## trigonal Na2TeO3 (P-3)
PBEsol results
ε_s: 9.0

## GaS (Pnnm)
PBEsol results
ε_s: 13.3
observed: GaS (P63/mmc): static permittivity = 8.63 (average over crystal directions)